Simulation summary

orthorhombic In2GaAl4N7 in Imm2 / GGA-PBE / electron effective mass m*: 0.20 m₀
triclinic SnGeSi2O8 in P1, +1.5% [001] uniaxial strain / GLLB-SC (remark: doubtful) / harmonic average of the effective mass of holes over crystal directions: 7.882 m₀
trigonal TaNbC in P3m1, -1.5% (0001) biaxial strain / GGA-PBEsol / volume: 13.4 Å^3/atom
rhombohedral GaBPSb in R3m / MACE-MPA-0 (machine-learned potential) / ΔHf: 0.01 eV/atom
tetragonal zirconium dioxide / PW91 (remark: without LO-TO splitting) / highest optical phonon frequency at Γ: 623 cm⁻¹; vs experimental value: highest zone-centre phonon = 648 cm⁻¹ (tetragonal, powder, Raman spectroscopy)
trigonal ZrTiTaN3 in P-3m1, 33% unlike-species pairs, P-3m1 ordering / GGA-PBEsol / volume: 10.5 Å^3/atom
tetragonal PbSnC2 in P-4m2 / optB88-vdW / volume: 17.7 Å^3/atom
trigonal La3LuO6 in P3m1 / GGA-PBE (remark: doubtful) / harmonic average of the effective mass of holes over crystal directions: 5.138 m₀
trigonal B2NP in P3m1, -0.5% [1-100] uniaxial strain / GFN1-xTB (tight binding) / volume: 8.9 Å^3/atom
orthorhombic AgNiPbO4 in Imma / PBE+U / ΔHf: -0.97 eV/atom
LiCaSb in P4/nmm, +3% biaxial strain in the (001) plane / r²SCAN / E_strain: 8.993 meV/atom / mean biaxial stress (tension positive): 1.831 GPa
cubic Sr4Bi3 in I-43d / PET-OMat-S (machine-learned potential) / volume: 38.3 Å^3/atom; vs experimental value: volume = 36.81 Å³/atom (diffraction)
Ta3Ru2Rh2Co5 in Pmm2, +3% biaxial strain in the (001) plane / GGA-PBE / longest Rh bond length in the first coordination shell: 2.744 Å / perpendicular strain ε⊥ along the (001) normal: -3.176 %
tetragonal thallium gallium telluride (TlGaTe2) in I4/mcm, -4.5% [001] uniaxial strain / HSE06@PBE / computed minimum vertical band gap: 0.551 eV
trigonal Ga3SbAs2 in P3m1 / WC / computed energy band gap: 0.00 eV
hexagonal gallium phosphide (GaP) in P-6m2 / GGA-PBE / ΔHf: 0.10 eV/atom; vs experimental value: GaP (sphalerite, F-43m): formation enthalpy = -24.4 kcal/mol, or -0.529 eV/atom (298 K, dissociation pressure)
L12 MnPd3 in Pm-3m / GGA-PBE / a-axis lattice constant: 3.921 Å / density: 10.30 g/cm3 / average nearest-neighbor distance: 2.773 Å
tetragonal TaNb2W4Al in P4/mmm, +1.2% (110) biaxial strain / DFT-LDA / N(E) within ~0.2 eV of EF: 0.914 states/eV per atom
hexagonal AlBNSb in P-6m2 / rVV10 (remark: doubtful: it relaxed to a cell whose proportions differ from the given one's by over 8%) / ΔHf: 0.26 eV/atom
rhombohedral Mg7SeTe6 in R-3m, -1.2% (0001) biaxial strain / GGA-PBE / volume: 25.4 Å^3/atom
monoclinic Zr2TiGeO8 in Cm, +3% equibiaxial strain in (100), other strain components zero / GGA-PBEsol (remark: doubtful) / harmonic average of the effective mass of holes over crystal directions: 6.902 m₀
rhombohedral KNbO3 in R3m / HSE / computed minimum vertical band gap: 4.725 eV
rhombohedral Li4AgF5 in R-3m, +2% (0001) biaxial strain / GGA-PBE / electron effective mass m*: 1.53 m₀
orthorhombic ordered VSi0.5Ge1.5 in Amm2 / PET-OMat-S (machine-learned potential) / incompressibility: 141 GPa
trigonal ScGe2SbSe5 in P3m1 / DFT-LDA / harmonic average of the effective mass of holes over crystal directions: 0.723 m₀
WZrSe4, two-dimensional (2D) nanosheet / GGA-PBE / average nearest-neighbor distance: 2.592 Å / geometric thickness (center to center of the outermost atoms): 3.498 Å / a-axis lattice constant: 3.471 Å / unit-cell parameter b: 6.115 Å / average distance from the Zr site to its 6 nearest neighbors: 2.690 Å
orthorhombic hafnia (HfO2) in Pca21 / DFT-LDA / computed minimum vertical band gap: 4.472 eV; vs experimental value: HfO2 (phase not stated): smallest direct gap = 5.9 eV
YScBN3 in C2/m / GGA-PBE / harmonic average of the effective mass of holes over crystal directions: 1.216 m₀
monoclinic Sr4Cr6SO16 in C2 / PBE+U / ΔHf: -2.39 eV/atom
orthorhombic MgCdZn2O4 in Amm2, +1% [100] uniaxial strain / MACE-MPA-0 (machine-learned potential) / volume: 14.1 Å^3/atom
InGa4BN6 in P3m1 / r²SCAN (remark: doubtful: it includes the strain energy of another functional's geometry) / ΔHf: -0.36 eV/atom
rhombohedral PbHgSSe in R3m / GGA-PBEsol / density: 6.896 g/cm3 / average nearest-neighbor distance: 2.672 Å / a-axis lattice constant: 4.219 Å / lattice parameter c: 24.32 Å / average distance from the Pb site to its 4 nearest neighbors: 2.929 Å